| Formula | Space group | Case | Theory | Remark | Volume [Å³ per atom] | experiment |
|---|---|---|---|---|---|---|
| PuPt2Si2 | P4/nmm | +1% biaxial strain in the (001) plane | DFT-r2SCAN | not the ground state | 17.7 | - |
| Al4V3C6 | R-3m | - | DFT-PBEsol | - | 10.1 | - |
| Pd$_{5}$S$_{5}$O$_{3}$ | Cm, #8 | - | DFT-r2SCAN | - | 16.5 | - |
| trigonal Cl1 H2 I3 Lu1 Sc1 | P3m1 | - | HSE06+D3 | - | 23.4 | - |
| C$_{5}$H$_{5}$NO$_{3}$ | Pnma, #62 | at 2 GPa | r2SCAN+D3(BJ) | - | 8.6 | C5H5NO3 (Pnma) at ambient pressure: volume = 10.29 Å³/atom (293 K, diffraction) |
| copper molybdate | C2/c, #15 | - | r2SCAN+rVV10 | - | 11.6 | CuMoO4 (P-1): volume = 12.68 Å³/atom (diffraction) |
| C$_{32}$H$_{22}$Br$_{2}$O$_{2}$ | P$\bar{1}$, #2 | at 2 GPa | HSE06+D3(BJ) | - | 9.0 | C32H22Br2O2 (P-1) at ambient pressure: volume = 10.48 Å³/atom (153 K, diffraction) |
| MgAuSn$_{2}$ | Cmcm, #63 | - | DFT-r2SCAN | - | 23.3 | - |
| BaCuZnAl | R3m, #160 | - | vdW-DF | - | 25.0 | - |
| Pd$_{2}$AuCoSn$_{4}$ | P$\bar{3}$m1, #164 | - | DFT-PBEsol | - | 19.5 | - |
| LuZn$_{2}$Ga | Cmcm, #63 | - | DFT-PBEsol | - | 17.1 | - |
| manganese dihydride | I4/mmm, #139 | at 10 GPa | DFT-PBEsol | not the ground state | 5.0 | - |
| orthorhombic Cd2 S1 Se1 Sn1 Te1 | Cmcm | - | PET-OMat-S (machine-learned potential) | - | 25.8 | - |
| Zr$_{3}$Rh$_{2}$Ga$_{4}$ | P$\bar{6}$, #174 | at 4 GPa | PET-OMAD-S (machine-learned potential) | - | 16.4 | - |
| Co$_{2}$PtAl$_{3}$ | P4/mmm, #123 | - | DFT (LDA) | - | 12.0 | - |
| Hf3Zr2N4 | C2/m | - | PET-OMAD-S (machine-learned potential) | - | 12.8 | - |
| Cd$_{3}$HgS$_{3}$Te | P3m1, #156 | at 4 GPa | Stillinger-Weber (force field) | - | 25.3 | - |
| SnSi$_{2}$O$_{6}$ | C222, #21 | C222 order with 67% unlike pairs | DFT-r2SCAN | - | 16.2 | - |
| MgCdSeTe | R3m | - | DFT-r2SCAN | - | 30.8 | - |
| La2MnPt3As4 | P-4m2 | spins ferromagnetic | DFT-r2SCAN | - | 19.9 | - |
| AgNi8CuSn2 | P3m1 | - | DFT-PBEsol | - | 12.4 | - |
| magnesium orthogermanate | I$\bar{4}$2d, #122 | - | rigid-ion Morse (force field) | - | 12.4 | Mg2GeO4 (Fd-3m): volume = 10.01 Å³/atom (diffraction) |
| BaGa$_{2}$B$_{2}$S$_{7}$ | R32, #155 | - | WC | - | 28.0 | - |
| CdZn$_{4}$S$_{2}$Se$_{3}$ | Imm2, #44 | -2% biaxial strain in the (100) plane | PBEsol+D3(BJ) | - | 21.0 | - |
| zirconium tin carbide MAX phase | - | - | DFT-HSE06 | - | 17.9 | - |
| HfTiFe$_{3}$Sb$_{2}$ | P1, #1 | - | DFT-PBEsol | - | 15.2 | - |
| MgGaAlS$_{3}$Se | Cm, #8 | - | DFT-HSE06 | - | 23.0 | - |
| MgSc$_{2}$Fe | P4/mmm, #123 | +2% biaxial strain in the (001) plane | DFT (LDA) | - | 18.5 | - |
| Sc$_{2}$SnSe | Cmcm, #63 | - | DFT-r2SCAN | - | 22.2 | - |
| Co3Ir2Si5 | C2/m | - | PET-MAD-S 1.6 (machine-learned potential) | - | 11.9 | - |
| NbCoNiAl | P42/mmc | - | DFT-r2SCAN | doubtful | 13.2 | - |
| C$_{7}$H$_{5}$P | Pc, #7 | +0.5% uniaxial strain along [010] | r2SCAN+D3(BJ) | - | 11.9 | - |